Computed values

formula, space group, case, theory, remark, result, experimental value
Ge2O6SnTi, #123, -, DFT-PBEsol, doubtful, hole mass (harmonic mean over directions) 1.384 m_e, -
Al2NP, R3m, -, PBE+D3, -, formation energy -0.77 eV/atom, -
InNaTe2, #140, -, DFT-PBEsol, -, volume 30.1 Å³/atom, volume 31.53 Å³/atom (diffraction)
beta-MoSi2, #180, -, PET-MAD-S 1.6 (machine-learned potential), -, volume 13.2 Å³/atom, MoSi2 (I4/mmm): volume 13.42 Å³/atom (diffraction)
YCrO3, Pnma, spins ferromagnetic, LDA (VWN)+U, -, largest spin moment on one atom 2.613 μB, "YCrO3 (Pnma): ordered moment 2.96 μB (for Cr, 4.2 K)"
O9Ti4Y2, #146, -, DFT-r2SCAN, -, theoretical band gap 0.00 eV, -
S2W, #205, at 0.5 gigapascals, GFN1-xTB (tight binding), -, density of states within about 0.4 eV of the Fermi level 1.272 states/eV per atom; enthalpy relative to the R3m structure 424.9 meV/atom, -
C6Co3Sm2, #65, -, DFT-PBE, -, volume 10.4 Å³/atom, -
Mg3CrAl9Si5, P-62m, -, DFT-PBE, -, formation energy -0.03 eV/atom, -
Li5SbO5, C2/m, -, DFT-r2SCAN, -, theoretical smallest direct gap 4.223 eV, -
BaCaO6Sn2, #123, -, DFT-r2SCAN, -, formation energy -2.40 eV/atom, -
B4HfMo, #47, -, DFT-PBEsol, -, formation energy -0.71 eV/atom, -
HgPb2Sn2Te5, #99, at 1 gigapascals, DFT-r2SCAN, -, volume 31.1 Å³/atom, -
Ge2Pt5RuSi, #6, under biaxial strain of -2% in the (100) plane, DFT-PBE, -, theoretical band gap 0.00 eV, -
L11 CuNi, -, -, DFT-PBEsol, -, density 9.373 g/cm³; mean distance to the nearest neighbour 2.476 Å; lattice constant a 2.476 Å; lattice constant c 12.24 Å; mean distance from the Cu site to its 12 nearest neighbours 2.483 Å, -
BaK2O4Sn, #12, -, SevenNet-l3i5+D3(BJ) (machine-learned potential), -, volume 17.4 Å³/atom, -
GaInO3, #194, -, DFT-HSE06, -, theoretical band gap 2.94 eV, "GaInO3 (β-Ga2O3 type, C2/m): band gap 3.3 eV (approximate)"
InSb, #216, constrained to the GaSb lattice, DFT-PBE, -, Poisson's ratio (Hill average) 0.400; longitudinal speed of sound in a polycrystal 4.107 km/s; transverse speed of sound in a polycrystal 1.675 km/s; elastic Debye temperature 181.8 K, "unstrained InSb (F-43m): Poisson's ratio 0.298 (isotropic average of measured elastic constants), longitudinal speed of sound 3.59 km/s (293 K), transverse speed of sound 1.91 km/s (293 K), Debye temperature 203 K"
TaNbAl6, C2/m, +1.2% biaxial strain in the (001) plane, DFT-PBEsol, -, longest distance from Al to its first shell of neighbours 2.899 Å; strain normal to the (001) plane -0.665 %, -
Mg3GaAlO6, R3m, +0.5% uniaxial strain along [0001], DFT-r2SCAN, -, mean electron effective mass 0.37 m_e, -
CuGa5S8, P-42m, -, DFT (LDA), -, mean electron effective mass 0.18 m_e, -
Ca2Cu6P5, I4/mmm, +2% biaxial strain in the (001) plane, DFT-PBE, -, lattice constant a 4.093 Å; lattice constant c 24.26 Å; density 5.036 g/cm³; mean distance to the nearest neighbour 2.462 Å; shortest distance from Ca to its first shell of neighbours 3.079 Å; longest distance from Ca to its first shell of neighbours 3.198 Å, "unstrained Ca2Cu6P5 (I4/mmm): a = 4.015, c = 24.657 Å"
CuCl, Fm-3m, -, DFT-PBEsol, doubtful, longitudinal speed of sound in a polycrystal 4.228 km/s; transverse speed of sound in a polycrystal 1.407 km/s; elastic Debye temperature 190.8 K, "CuCl (F-43m): Debye temperature 179 K; CuCl (zincblende, F-43m): longitudinal speed of sound 3.512 km/s (Hill average from single-crystal stiffnesses, ultrasonic pulse), transverse speed of sound 1.456 km/s (Hill average from single-crystal stiffnesses, ultrasonic pulse)"
wurtzite SeZn, #186, -, CHGNet 0.3.0 (machine-learned potential), -, volume 23.7 Å³/atom, volume 22.39 Å³/atom (diffraction)
Fe2PdRu, #123, -, vdW-DF-cx, doubtful, net magnetic moment 0.00 μB/atom, -
FeNi, #221, -, DFT-PBEsol, -, density of states within about 0.2 eV of the Fermi level 1.595 states/eV per atom; mean Fermi velocity 2.635 10⁵ m/s; spin polarisation near the Fermi level -79.12 %; largest spin moment on one atom 2.724 μB, "FeNi (alloy, Fm-3m): ordered moment 2.6 μB (for Fe, neutron diffuse scattering)"
WMo3N4, P2/m, -, PET-MAD-S 1.6 (machine-learned potential), -, volume 10.0 Å³/atom, -
Cs2O6BrCl, Cm, -, DFT-PBE, -, theoretical smallest direct gap 3.707 eV, -
Ga3LaPd2, #191, -, DFT-r2SCAN, -, density of states within about 0.2 eV of the Fermi level 0.383 states/eV per atom, -
AlBa2O6V, #123, -, DFT-PBE, -, density of states within about 0.2 eV of the Fermi level 0.106 states/eV per atom, -
Mg3O4Zn, #123, uniaxial [001] strain of -3%, HSE06@PBE, -, theoretical band gap 5.05 eV, -
NbSiTa, #156, -, PET-OMAD-S (machine-learned potential), -, volume 17.3 Å³/atom, -